formula  symmetry  system  method  volume [Å³ per atom]  measured
EuPd₅  P6/mmm  -  PET-OMat-S (machine-learned potential)  18.7  -
NbTiS₂Se₂  R3m  at 3 GPa  r2SCAN+rVV10  19.6  -
TiMnSe₈  P422  -  MACE-MPA-0 (machine-learned potential)  23.1  -
Sr₂CdSb₂  Cmc2₁  -  SevenNet-l3i5 (machine-learned potential)  34.1  -
pyrochlore Bi₂Ir₂O₇  -  -1.6% uniaxial strain parallel to [111]  DFT-r2SCAN  12.6  -
Co₂Cu₃Al₄  Pmmm  -  PET-OMat-S (machine-learned potential)  15.1  -
Sc₄IrCoAu₂  R3̄m  -  MACE-MPA-0 (machine-learned potential)  17.8  -
Cu₂CdSiTe₄  Aem2  -  PET-OMat-S+D3(BJ) (machine-learned potential)  27.4  -
SrBi2SnO6  R3  -1.6% biaxial strain in the (10-10) plane  DFT-HSE06  16.8  -
Mg4Pt3Zn  P4/mmm  -  PET-OMat-S (machine-learned potential)  16.3  -
ordered Mg₀.₂Zn₀.₈S₀.₂Te₀.₈  I4̄m2  +1.5% uniaxial strain parallel to [110]  DFT-PBEsol  27.1  -
MoPt₃Cu₂  P4/mmm  -  PET-OMAD-S (machine-learned potential)  13.8  -
AgCu3Au3In  P-6m2  -  optPBE-vdW  16.7  -
K2HgF6  Fm-3m  -  DFT (LDA)  14.4  -
Cs₂RbLaF₆  Fm3̄m  -  BLYP  25.5  -
YAuSi  P6₃/mmc  -  DFT-PBEsol  20.1  YAuSi (P63mc): volume = 20.03 Å³/atom (diffraction)
MnPt₄CoNi₃  Imm2  (001) in-plane biaxial strain of +2%  DFT-PBEsol  13.2  -
L12 FePd₃  Pm3̄m  -0.8% uniaxial strain parallel to [110]  PET-OMat-S (machine-learned potential)  14.6  -
ordered Sc₀.₆In₀.₂Al₀.₂N  R3m  (101̄0) in-plane biaxial strain of -1.5%  PET-MAD-S 1.6 (machine-learned potential)  10.7  -
Ga₂AlN₂P  Imm2  -  MACE-MPA-0 (machine-learned potential)  14.1  -
BeHg4Se3S2  Imm2  at 2 GPa  PET-OMat-S (machine-learned potential)  25.2  -
Cs2Rb2KCuSb2  R-3m  -1% biaxial strain in the (10-10) plane  DFT-PBEsol  39.1  -
MgLa₃O  Pm3̄m  -1% uniaxial strain parallel to [001]  MACE-MPA-0 (machine-learned potential)  26.4  -
Y2Ag2ZrTiS8  C2/m  -  DFT-PBEsol  21.9  -